B3LiNb8O8 (P-3m1, trigonal) by r2SCAN -> calculated band gap E_g 0.00 eV
La2O5SeY2 (P-3m1, trigonal) by HSE06 -> calculated band gap E_g 3.35 eV
NaSrTaSiO6 (F-43m) by HSE06 -> calculated band gap E_g 4.88 eV
AgHgF3 (R3c) by HSE06 -> calculated band gap E_g 1.65 eV
rock-salt praseodymium nitride, nonmagnetic calculation by r2SCAN (remark: 4f levels left out) -> calculated band gap E_g 0.09 eV [experiment: PrN (Fm-3m): smallest direct gap 1.03 eV (optical absorption edge)]
AlC2KN4 (I-42d, tetragonal) by HSE06 -> calculated band gap E_g 6.23 eV
strontium calcium titanium oxide SrCaTi2O6 (Pmc2_1, orthorhombic) by HSE06 -> calculated band gap E_g 3.88 eV
calcium hafnium titanium oxide Ca2HfTiO6 (Pc, monoclinic) by HSE06 -> calculated band gap E_g 4.40 eV
Tl3Lu3WO12 (R3) by HSE06 -> calculated band gap E_g 3.20 eV
Se3Te (P3_121, trigonal) by QSGW -> calculated band gap E_g 1.56 eV
LiAlP2S6 (C2) by r2SCAN+rVV10 -> calculated band gap E_g 3.02 eV
GaSeSi (R-3m, rhombohedral) by HSE06 -> calculated band gap E_g 1.56 eV